Measurements on Rb2PbCl6 (Fm-3m) find a formation enthalpy of -1293 kJ/mol, or -1.489 eV/atom (single crystal, 298 K). When Rb₂PbCl₆ (Fm3̄m, cubic) is calculated with r2SCAN+U, the energy of formation is -1.55 eV/atom. We ran r²SCAN on Na₂Cu₅S₅ (R3m, rhombohedral) and found that its energy of formation is -0.55 eV/atom. We ran r²SCAN on Na2Mn5As4 (R-3m) and found that its density is 4.62 g/cm³ and its cohesive energy is 3.17 eV/atom. We ran r2SCAN+U on NaAgCrF6 (C2/c) and found that its largest atomic moment is 2.13 μB, its magnetisation is 0.20 T, its size of the spin polarisation at Fermi level is 100 % and its lead of parallel spins over the best other order is 5 meV per magnetic atom. We ran r²SCAN on URu₂Si₂ (I4/mmm, tetragonal) and found that its shear modulus is 92.4 GPa and its Young's modulus is 234 GPa. We ran HSE06 on BaNd₂PtO₅ (P4/mbm, tetragonal) (remark: 4f moments left out) and found that its net moment is 0.00 μB/atom. When VMoCl₆ (F222, orthorhombic) is calculated with r2SCAN+U+rVV10, the largest atomic moment is 2.13 μB, the magnetisation is 0.00 T and the lead of parallel spins over the best other order is -2 meV per magnetic atom. When Ta₂NiB₂Se (Pmmn, orthorhombic) is calculated with r2SCAN+rVV10, the energy of formation is -0.59 eV/atom. When ThNF (R-3m) is measured, the band gap is 3.0 eV (approximate experimental value). When ThNF (R3̄m, rhombohedral) is calculated with HSE06, the calculated band gap is 3.29 eV. When CdZnCl₄ (Imma, orthorhombic) is calculated with r2SCAN+rVV10, the density is 3.78 g/cm³, the energy above competing phases is 19 meV/atom and the cohesive energy is 2.78 eV/atom. When Na3AuTe (P4/nmm) is calculated with r²SCAN, the energy of formation is -0.75 eV/atom. We ran r2SCAN+rVV10 on CsLu₂O₃(OH) (I4mm, tetragonal) and found that its density is 6.62 g/cm³, its energy above competing phases is 163 meV/atom and its cohesive energy is 5.80 eV/atom. We ran r²SCAN on Mg2Ni3Ge (R-3m) and found that its volume is 13.4 Å³/atom. When Bi₂AlS₂Cl₅ (P1̄, triclinic) is calculated with r2SCAN+D4, the net moment is 0.00 μB/atom. We ran r²SCAN on CsP₂O₄N (Pmn2₁, orthorhombic) and found that its energy of formation is -2.01 eV/atom. When K10Pt5Cl24 (P4/mmm) is calculated with HSEsol, the volume is 28.9 Å³/atom.